Computed values

r²SCAN with spin–orbit coupling predicts that magnesium selenide [I4/m, #87] has a r2SCAN gap with SOC of 3.37 eV. Experimentally, MgSe (zincblende, F-43m) has a band gap of 4.0 eV.

r²SCAN with spin–orbit coupling predicts that cesium barium rhodium hydride (CsBaRhH6) [F-43m, #216] has a r2SCAN gap with SOC of 2.96 eV.

r²SCAN with spin–orbit coupling predicts that calcium pyroselenite [Pbcn, #60] has a r2SCAN gap with SOC of 3.88 eV.

r²SCAN with spin–orbit coupling predicts that C3H7N2NaO5 [P2_12_12_1, #19] has a r2SCAN gap with SOC of 3.89 eV.

r²SCAN with spin–orbit coupling predicts that lutetium chromium hydride (Lu2CrH6) [Fm-3m, #225] has a r2SCAN gap with SOC of 0.85 eV.

r²SCAN with spin–orbit coupling gives ordered Cs0.4Rb0.6H [C2/m, #12] a r2SCAN gap with SOC of 3.07 eV.

r²SCAN with spin–orbit coupling predicts that lithium vanadium osmium silicide (LiVOsSi) [F-43m, #216] has a r2SCAN gap with SOC of 0.23 eV.

r²SCAN with spin–orbit coupling gives C13H8AgF3N4O3S2 [P-1, #2] a r2SCAN gap with SOC of 1.72 eV.

r²SCAN with spin–orbit coupling gives Bi2Ti3(PO4)6 [R3, #146] a r2SCAN gap with SOC of 2.94 eV.

r²SCAN with spin–orbit coupling gives Sr3UO2(TeO3)4 [C2/c, #15] a r2SCAN gap with SOC of 2.10 eV.

r²SCAN with spin–orbit coupling predicts that C14H12Br2O2 [P-1, #2] has a r2SCAN gap with SOC of 2.65 eV.

r²SCAN with spin–orbit coupling gives Rb2XeF8 [Imm2, #44] a r2SCAN gap with SOC of 3.32 eV.

r²SCAN with spin–orbit coupling gives zinc beryllium oxide (Zn3BeO4) [I-42m, #121] a r2SCAN gap with SOC of 2.12 eV.

r²SCAN with spin–orbit coupling predicts that InPaSe3 [Cmcm] has a r2SCAN gap with SOC of 0.77 eV.

r²SCAN with spin–orbit coupling predicts that boron monosulfide [R3m, #160] has a r2SCAN gap with SOC of 2.26 eV. As measured, BS (rhombohedral layered r-BS, R-3m) has a band gap of 3.1 eV (powder, 300 K, UV-visible absorption spectroscopy).

r²SCAN with spin–orbit coupling predicts that thallium indium chromium oxide (TlInCr2O8) [C2/m, #12] has a r2SCAN gap with SOC of 2.57 eV.

r²SCAN with spin–orbit coupling predicts that iridium tribromide [C2/m, #12] has a r2SCAN gap with SOC of 1.71 eV.

r²SCAN with spin–orbit coupling predicts that AgS3Br [P-1] has a r2SCAN gap with SOC of 1.72 eV.

r²SCAN with spin–orbit coupling predicts that SrTe2F10 [C2/c] has a r2SCAN gap with SOC of 5.54 eV.

r²SCAN with spin–orbit coupling predicts that Ac2SiI2 [R-3m, #166] has a r2SCAN gap with SOC of 0.54 eV.

r²SCAN with spin–orbit coupling gives Rb2ZrBr4Cl2 [I4/mmm, #139] a r2SCAN gap with SOC of 2.98 eV.

r²SCAN with spin–orbit coupling predicts that SiO2 [Ibam] has a r2SCAN gap with SOC of 6.44 eV. Experimentally, SiO2 (phase not stated) has a band gap of 9.0 eV (indirect).

r²SCAN with spin–orbit coupling gives BaMg3GeN4 [Cm, #8] a r2SCAN gap with SOC of 2.02 eV.

r²SCAN with spin–orbit coupling predicts that calcium copper scandium telluride (CaCuScTe3) [Pnma, #62] has a r2SCAN gap with SOC of 0.39 eV.